Computed values

With DFT-PBEsol, we obtain for CrTiTaC3 (space group Imm2) (on the lattice of CrZrTaC3) a total magnetic moment per atom of 0.33 μB/atom.

Calculations on UCd (space group P4/mmm) with DFT-HSE06 (remark: doubtful: it relaxed to a cell whose proportions differ from the given one's by over 8%) yield a total magnetic moment per atom of 1.58 μB/atom.

Calculations on Mn₃Si (space group P6₃/mmc) (spins 120° order) with DFT-HSE06 yield a total magnetic moment per atom of 0.00 μB/atom.

With DFT (LDA), we obtain for Fe₂ZnSi (space group P4/mmm) (+3% uniaxial strain along [001]) a total magnetic moment per atom of 0.33 μB/atom.

With rSCAN, we obtain for TaCo (space group R3̄m) a total magnetic moment per atom of 0.80 μB/atom.

Calculations on CrOsCo₄Al₂ (space group R3̄m) with DFT-HSE06 yield a total magnetic moment per atom of 1.00 μB/atom.

Calculations on Ru₉Co (space group P6̄m2) with DFT-PBEsol yield a total magnetic moment per atom of 0.13 μB/atom.

With HISS, we obtain for CsMnBr₃ (space group P6₃/mmc) (-1% biaxial strain in the (0001) plane) (remark: not the ground state) a total magnetic moment per atom of 1.00 μB/atom.

With PBEsol+SOC, we obtain for UCuSn (space group P63/mmc) (+2% biaxial strain in the (0001) plane) a total magnetic moment per atom of 0.77 μB/atom.

With DFT-PBEsol, we obtain for MoPtCo (space group P2₁/m) a total magnetic moment per atom of 0.19 μB/atom.

With SOGGA, we obtain for Heusler FeCo₂Ge (-3% biaxial strain in the (110) plane, other dimensions held) a total magnetic moment per atom of 1.28 μB/atom. When unstrained FeCo2Ge (full-Heusler, Fm-3m) is measured, the saturation moment per atom is 1.425 μB.

Calculations on HfZrMoTiO₈ (space group P222) (+1.6% uniaxial strain along [010], other dimensions held) with DFT-HSE06 yield a total magnetic moment per atom of 0.17 μB/atom.

Calculations on Ti₃Se₄ (space group C2/m) (at 4 GPa) with DFT-PBEsol (remark: doubtful) yield a total magnetic moment per atom of 0.00 μB/atom.

With DFT-PBEsol, we obtain for BaSc₂FeO₆ (space group R3̄) a total magnetic moment per atom of 0.20 μB/atom.

Calculations on PuO (space group R3̄m) (+2.4% uniaxial strain along [1-100]) with DFT-HSE06 (remark: doubtful: the cells may be in different spin or electronic states, so their differences needn't come from the stated change) yield a total magnetic moment per atom of 0.01 μB/atom.

Calculations on HfCr₄Al₃ (space group P4/mmm) (on the lattice of TaCr4Al3) with DFT-HSE06 yield a total magnetic moment per atom of 1.36 μB/atom.